First-principles data

We ran vdW-DF3-opt2 on Al5P2As2Sb [No. 160] (at p = 6 GPa) and found that its volume is 22 Å³/atom. When Y4SeS5 [No. 8] is calculated with PBEsol, the mean electron mass is 0.40 m_e. When NbOClBr2 [No. 5] is calculated with LDA, the hole mass (harmonic mean over directions) is 2.011 m_e. When RbLiZnS2 [No. 15] (+4.5% (100) biaxial strain, out-of-plane dimension fixed) is calculated with OFR2, the energy relative to the unstrained cell is 21.47 meV/atom and the mean in-plane stress, positive in tension is 3.373 GPa. We ran PBEsol on SiSn [P-6m2] (at 1 GPa) and found that its volume is 26 Å³/atom. We ran MS0 on GaS2 [P1] and found that its calculated band gap is 2.0 eV. We ran PBEsol on ScHfTaO6 [P42nm] (+4.5% uniaxial strain along [100], other dimensions held) (remark: without LO-TO splitting) and found that its top optical phonon is 773 cm-1. When In3AlS6 [No. 146] is calculated with r2SCAN, the calculated band gap is 1.5 eV. We ran r2SCAN on Li4Hf2ZnIn5 [I4/mmm] and found that its volume is 19 Å³/atom. When WPt2Cu [No. 65] is calculated with HSE06, the density of states within about 0.4 eV of the Fermi level is 0.334 states/eV per atom. We ran HSE06 on InAl2N3 [No. 156] (ε = +2% along [0001], all other strain components zero) and found that its calculated smallest direct gap is 2.118 eV. We ran r2SCAN+rVV10 on CsKMnF2Cl4 [No. 119] and found that its energy of formation is -2.2 eV/atom. When ScCuSe2 [R-3m] is calculated with LDA (remark: without LO-TO splitting), the top optical phonon is 346 cm-1. When Cd2Mg3S2Te3 [No. 160] (+2% (0001) biaxial strain) is calculated with HSE06, the calculated band gap is 1.6 eV. When SrZnCdF6 [No. 149] (+2% (0001) biaxial strain, out-of-plane dimension fixed) is calculated with r2SCAN, the lowest optical phonon at the zone centre (negative if imaginary) is 71.15 cm⁻¹, the mean electronic relative permittivity is 2.184, the long-wavelength refractive index (mean over directions) is 1.478 and the birefringence (extraordinary less ordinary index) is -0.045. When TiMo3Si2C6 [No. 156] is calculated with r2SCAN+rVV10, the density of states within about 0.4 eV of the Fermi level is 0.416 states/eV per atom. When In3GaSe3S [No. 8] is calculated with LDA, the energy of formation is -0.5 eV/atom. When Ga2Se2Te [No. 109] (under uniaxial strain of -0.5% in the [001] direction) is calculated with r2SCAN, the volume is 29 Å³/atom. When unstrained Ga2Se2Te (I41md) is measured, the volume is 28.26 Å³/atom (diffraction). We ran HSE06 on Zr4S7Te [R3m] and found that its energy of formation is -1.6 eV/atom. We ran r2SCAN on BaScCu2Si2 [No. 164] and found that its resistivity times mean free path, ρλ (along c) is 35.66 10⁻¹⁶ Ω m². When TiGaSi [Cmcm] (+1.6% uniaxial strain along [010]) is calculated with HSE06 (remark: without LO-TO splitting), the top optical phonon is 401 cm-1. We ran GW (G0W0@PBEsol) on Sr2ZnPbTe4 [P2/m] and found that its calculated band gap is 1.2 eV. We ran r2SCAN+rVV10 on SrAg2GeSi [No. 42] and found that its density of states within about 0.4 eV of the Fermi level is 0.300 states/eV per atom. We ran r2SCAN on BaCaZn [No. 129] and found that its density of states within about 0.2 eV of the Fermi level is 0.913 states/eV per atom, its Drude plasma energy (mean over directions) is 3.319 eV, its Drude plasma energy (in the basal plane) is 3.534 eV, its Drude plasma energy (along c) is 2.842 eV, its resistivity times mean free path, ρλ (mean over directions) is 19.05 10⁻¹⁶ Ω m² and its resistivity times mean free path, ρλ (in the basal plane) is 16.52 10⁻¹⁶ Ω m². We ran LDA on YAgS2 [No. 25] and found that its calculated band gap is 0.0 eV. We ran MACE-MPA-0 (machine-learned potential) on ZrNi6Al [No. 123] and found that its bulk modulus is 175 GPa. When TaWSe2Te2 [No. 156] (+1% (0001) biaxial strain) is calculated with HSE06, the density of states within about 0.2 eV of the Fermi level is 0.389 states/eV per atom. When Mn2PtNi9 [No. 164] is calculated with r2SCAN+rVV10 (remark: doubtful: it includes the strain energy of another functional's geometry), the energy of mixing from MnNi3 and PtNi3 in the Pm-3m structure is 16.21 meV/atom. We ran HSE06+D3(BJ) on TiSe2 [No. 186] (-1.6% (0001) biaxial strain) and found that its lowest optical phonon at the zone centre (negative if imaginary) is 30.62 cm⁻¹. We ran r2SCAN on Rb2AsI5 [No. 107] (remark: without LO-TO splitting) and found that its top optical phonon is 232 cm-1. When ScZnAlO4 [R3m] (+1.2% uniaxial strain along [0001]) is calculated with r2SCAN, the energy relative to the unstrained cell is 1.088 meV/atom and the uniaxial stress, positive in tension is 2.841 GPa. When Mg3ZnO4 [No. 215] is calculated with WC, the volume is 12 Å³/atom.